We ran PBEsol on CrAu2 (Pnma) (remark: not the ground state) and found that its frequency of the lowest Γ-point optical mode (negative values denote imaginary frequencies) is 50.34 cm^-1. We ran PBEsol on trigonal BaCaHg2As2 (P-3m1) and found that its formation enthalpy is -0.7 eV/atom. When tetragonal Au3Pd (I4/mmm) (cell parameters taken from Au3Cu) is calculated with EAM (force field), the C44 is 64.44 GPa, the polycrystalline Poisson's ratio ν (Hill average) is 0.401, the v_L (polycrystal) is 3.769 km/s, the shear sound speed (polycrystalline) is 1.534 km/s and the Debye temperature derived from elastic moduli is 206.4 K. When monoclinic Ag3Cu7 (C2/m) is calculated with r2SCAN, the density ρ is 9.601 g/cm3, the nearest-neighbor distance averaged over all atoms is 2.607 Å, the unit-cell edge length a is 13.56 Å, the lattice parameter b is 3.750 Å, the c is 5.342 Å and the ∠(a, c) of the conventional cell is 102.0 deg. We ran LDA on tetragonal Ru3Ni (P4/mmm) and found that its atomic volume is 12 Å3/atom. We ran WC on palladium (Pd) and found that its atomic volume is 15 Å3/atom. In the lab, it shows a volume of 14.71 Å³/atom (diffraction). When tetragonal Mn2Ir2Co2GaSi (P-4m2) (biaxially strained by +1.5% in the (001) plane) is calculated with PBEsol, the unit-cell edge length a is 4.166 Å, the c is 5.737 Å, the density ρ is 11.84 g/cm3, the nearest-neighbor distance averaged over all atoms is 2.511 Å, the minimum first-shell coordination distance d_min of Mn is 2.492 Å and the maximum first-shell bond length around manganese is 2.567 Å. When hexagonal Ca3Ag3SbP2 (P-6) is calculated with PET-MAD-S 1.6 (machine-learned potential), the C44 is 39.76 GPa, the polycrystalline Poisson's ratio ν (Hill average) is 0.252, the v_L (polycrystal) is 4.544 km/s, the shear sound speed (polycrystalline) is 2.617 km/s and the Debye temperature derived from elastic moduli is 311.0 K. When trigonal Hf2Zr2SSe7 (P3m1) is calculated with rev-vdW-DF2, the atomic volume is 25 Å3/atom. When tetragonal ordered W0.75Mo0.25O3 (I4mm) (biaxially strained by -2% in the (110) plane) is calculated with evGW0@PBEsol, the computed band gap is 1.3 eV. We ran r2SCAN on orthorhombic BaCuPb2 (Cmcm) and found that its Debye temperature derived from elastic moduli is 172.2 K. When NbMoAl6 (P4/mmm) is calculated with r2SCAN, the atomic volume is 15 Å3/atom. When monoclinic BaLaFeSbO6 (Cm) is calculated with HSE06, the total magnetic moment per atom is 0.4 Bohr magnetons per atom. We ran rSCAN on hexagonal yttrium disilicide and found that its density of electronic states g(E) within roughly 0.2 eV on either side of the Fermi level is 0.544 states/eV per atom and its avg. Fermi velocity v_F is 7.542 10⁵ m/s. We ran PBEsol on rhombohedral Al7PAs2Sb4 (R3m) and found that its atomic volume is 26 Å3/atom. We ran r2SCAN on FePd3 (I4/mmm) and found that its C12 is 169.0 GPa, its C13 is 158.4 GPa, its C33 is 243.8 GPa, its C44 is 91.72 GPa, its largest atomic spin magnetic moment is 3.539 μ_B and its m_L (most magnetic element) is 0.060 μ_B. In the lab, FePd3 (Pm-3m) shows an ordered moment of 3 μB (for Fe, neutron diffraction). We ran HSE06 on cubic double perovskite strontium aluminum tantalate and found that its atomic volume is 12 Å3/atom. We ran PBEsol on Sn4PbTe5 (I4/m) and found that its atomic volume is 31 Å3/atom. When TiWIrCu (Pm) is calculated with SevenNet-0 (machine-learned potential) (remark: doubtful: it relaxed to a cell whose proportions differ from the given one's by over 8%), the incompressibility is 248 GPa. When rhombohedral Sr2ReRhO6 (R-3) is calculated with mBEEF (remark: doubtful: it includes the strain energy of another functional's geometry), the formation enthalpy is -2.1 eV/atom. When cubic NiIn4 (Im-3m) is calculated with HSEsol, the atomic volume is 22 Å3/atom. When tetragonal ordered Cu4Sn0.5Ge0.5 (P422) (+0.5% axial strain in the [110] direction) is calculated with PBEsol, the atomic volume is 14 Å3/atom. We ran SOGGA on TlUF6 (R-3) and found that its VRH shear modulus G is 7.64 GPa, its Hill-averaged Young's modulus is 19.69 GPa, its C11 is 33.88 GPa, its C12 is 13.07 GPa, its C13 is 5.71 GPa and its C33 is 26.04 GPa. When tetragonal Mg2CdZnTe4 (I-42m) (under biaxial strain of +2% in the (001) plane, other dimensions fixed) is calculated with HSE06, the computed minimum vertical band gap is 2.250 eV, the strain energy per atom is 6.502 meV atom⁻¹ and the average in-plane stress (σ_xx + σ_yy)/2 (tensile > 0) is 1.605 GPa. We ran r2SCAN on orthorhombic Tl2PdF3Cl (Amm2) and found that its hole effective mass (harmonic mean over directions) is 0.998 m_e, its VRH shear modulus G is 8.84 GPa, its Hill-averaged Young's modulus is 23.64 GPa, its polycrystalline Poisson's ratio ν (Hill average) is 0.338 and its v_L (polycrystal) is 2.334 km/s. When triclinic GaBiV2O8 (P-1) (cell parameters taken from InGaV2O8) is calculated with M05-2X, the computed minimum vertical band gap is 5.320 eV. We ran PBEsol0 on monoclinic GaSeBr7 (Pc) (+2% axial strain in the [100] direction) and found that its computed minimum vertical band gap is 3.895 eV. When CdAlSbSe (R3m) is calculated with vdW-DF-cx, the incompressibility is 51 GPa. When monoclinic ordered ZnSe0.5Te0.5 (Cm) is calculated with PBEsol, the electron band mass is 0.09 m_e. When tetragonal Ba2Sr2Se3Te (I4/mmm) (pressure: 8 GPa) is calculated with GLLB-SC, the electron band mass is 0.36 m_e. When rhombohedral As2SSe2 (R-3m) (+2.4% axial strain in the [11-20] direction) is calculated with vdW-DF-C09, the hole effective mass (harmonic mean over directions) is 0.357 m_e. We ran BEEF-vdW on tetragonal Hf4Ta4TeSe3 (I4mm) and found that its atomic volume is 22 Å3/atom.